Computed values

| Crystal | Symmetry | System | Functional | Remark | Result | experimental value |
|---|---|---|---|---|---|---|
| BaCuSrZn | R3m | - | DFT (r2SCAN) | - | atomic volume 35.3 Å³ per atom | - |
| CdMgSeTe | R3m | - | PBEsol on HSE06 bands + SOC | - | electron mobility (∥ c, 300 K) 479.3 cm²/(V s); hole mobility at 300 K averaged over x, y and z 85.10 cm²/(V s); μh (⊥ c, 300 K) 122.7 cm²/(V s); c-axis μp at 300 K 9.827 cm²/(V s) | - |
| BiNbO4 | Cmc21 | +1% biaxial strain in the (001) plane | hybrid DFT (HSE06) | - | calculated band gap 3.57 eV | unstrained BiNbO4 (phase not stated): band gap = 3.5 eV |
| AgBaBiSr | F-43m | - | DFT (r2SCAN) | without LO-TO splitting | maximum zone-center phonon frequency (no LO-TO splitting) 98 cm⁻¹ | - |
| InGa5Sb6 | R3 | - | PET-OMAD-S (machine-learned potential) | - | atomic volume 29.5 Å³ per atom | - |
| Cs3RbTe2 | P-4m2 | - | hybrid DFT (HSE06) | - | calculated lowest direct bandgap 2.572 eV; mh* (harmonic average over directions) 1.957 mₑ; G_Hill 4.52 GPa; aggregate Young's modulus Y (VRH) 11.91 GPa; stiffness matrix element C11 16.71 GPa; stiffness matrix element C12 8.61 GPa | - |
| AuGaMg2Se4 | I-42m | at a pressure of 8 GPa | DFT (PBEsol) | without LO-TO splitting | maximum zone-center phonon frequency (no LO-TO splitting) 346 cm⁻¹ | - |
| Ag2Bi2S3Se | C2 | - | AK13 | doubtful | mh* (harmonic average over directions) 1.188 mₑ | - |
| AlAs3GaIn | P3m1 | uniaxial strain ε = -3% along [0001] | PBEsol on HSE06 bands + SOC | - | electron mobility (directional average, 300 K) 3351 cm²/(V s); electron mobility along the stress direction at 300 K 2056 cm²/(V s); average electron mobility perpendicular to the stress at 300 K 3999 cm²/(V s) | - |
| H2ILa | R-3m | - | DFT-LDA | - | mh* (harmonic average over directions) 1.055 mₑ | - |
| Na4P2Ra | R-3m | uniaxial strain ε = -3% along [1-100] | N12-SX | - | atomic volume 25.2 Å³ per atom | - |
| BiK2S3SeY | Pm | - | PET-OMat-S (machine-learned potential) | - | bulk elastic modulus 38 GPa | - |
| InSb2Sn | R-3m | - | LAK | - | average Fermi velocity 9.280 10⁵ m/s | - |
| O4SrY2 | Fd-3m | - | hybrid DFT (HSE06) | - | atomic volume 16.6 Å³ per atom | O4SrY2 (Pnma): volume = 14.58 Å³/atom (diffraction) |
| CsLi2NaSe2 | P4mm | - | M06-SX | - | calculated lowest direct bandgap 2.831 eV | - |
| Al5HfNi | P4/mmm | - | DFT (r2SCAN) | - | E_f -0.46 eV atom⁻¹ | - |